DFT results

Calculations on NaZnP [P4/nmm] (+3% uniaxial strain along [001], other dimensions held) with HSE06@PBE yield a computed band gap of 1.8 eV.

Calculations on a sheet of TiTe2 with WC yield a computed band gap of 0.0 eV.

Calculations on HCl [I4mm] (at 2 GPa) with r2SCAN yield a computed band gap of 5.3 eV.

With PBEsol, we obtain for Zn4InGaO7 [No. 194] a computed band gap of 0.9 eV. In the lab, Zn4InGaO7 (amorphous) shows an optical gap of 2.85 eV (298 K, nominal target composition, film Zn content differs, Tauc plot).

Calculations on Ge3Si7 [Cm] (+2.4% uniaxial strain along [100]) with GFN1-xTB (tight binding) yield a computed band gap of 0.3 eV. As measured, Si0.70Ge0.30 (alloy, amorphous) has an optical gap of 1.5 eV (film, hydrogenated (a-Si1-xGex:H)).

With PBE0@PBE, we obtain for a sheet of ZrSe2 a computed band gap of 1.9 eV.

With HSE03, we obtain for BeTe [No. 225] a computed band gap of 0.0 eV. When BeTe (zinc blende, F-43m) is measured, the band gap is 2.8 eV (300 K, indirect, optical reflection).

With PBEsol, we obtain for SnGe2Te3 [No. 12] a computed band gap of 0.3 eV.

Calculations on YGaAl6N8 [No. 12] with HSE06@PBE yield a computed band gap of 4.2 eV.

Calculations on a sheet of Ga2SeTe2 with HSEsol yield a computed band gap of 0.0 eV.

With r2SCAN, we obtain for NbZrSi2O8 [No. 119] (+3% (110) biaxial strain) a computed band gap of 0.0 eV.

With HSE06, we obtain for VPtSSe3 [P3m1] (+3% shear strain between [1-100] and [0001]) a computed band gap of 0.0 eV.

With LDA, we obtain for CoCu [No. 166] (+1.5% strain along the [11-20] axis, no transverse cell relaxation) a computed band gap of 0.0 eV.

With mBJ, we obtain for ordered Ge1.5Si1.5N4 [No. 5] (+1.6% (001) biaxial strain) a computed band gap of 3.9 eV.

Calculations on AuScSn2O6 [Pmm2] (at 2.5 GPa) with WC yield a computed band gap of 0.6 eV.

Calculations on Sr2GaTaO6 [Fm-3m] (+1% biaxial strain in the (110) plane) with GLLB-SC yield a computed band gap of 6.5 eV.

With revPBE, we obtain for Co4AgCu3 [No. 139] a computed band gap of 0.0 eV.

With PBE+D3, we obtain for CaSe2 [No. 139] a computed band gap of 0.2 eV.

With PBE, we obtain for Sb2RuFeO6 [No. 12] a computed band gap of 0.0 eV.

With HSE06@PBE, we obtain for ordered Mg0.5Zn0.5O [No. 6] (-2.25% (001) biaxial strain) a computed band gap of 3.5 eV. Experiment gives Mg0.5Zn0.5O (alloy) a band gap of 4.5 eV (film, metastable solid solution).

With PBE+D3(BJ), we obtain for AgCuAs2S2 [No. 31] (-1.5% strain along the [100] axis, no transverse cell relaxation) a computed band gap of 0.0 eV.

With LAK, we obtain for Ru2NiSi6 [I4/mmm] a computed band gap of 0.0 eV.

Calculations on CaSc2Sn2 [No. 99] with HSE06 (remark: doubtful: the step to a band edge, which was taken from another method's bands, may not hold here) yield a computed band gap of 0.5 eV.

With r2SCAN, we obtain for 1T-HfS2 ((0001) in-plane biaxial strain of +3%, no out-of-plane cell relaxation) a computed band gap of 1.2 eV. Experiment gives unstrained HfS2 (1T octahedral layered, P-3m1) a band gap of 1.96 eV.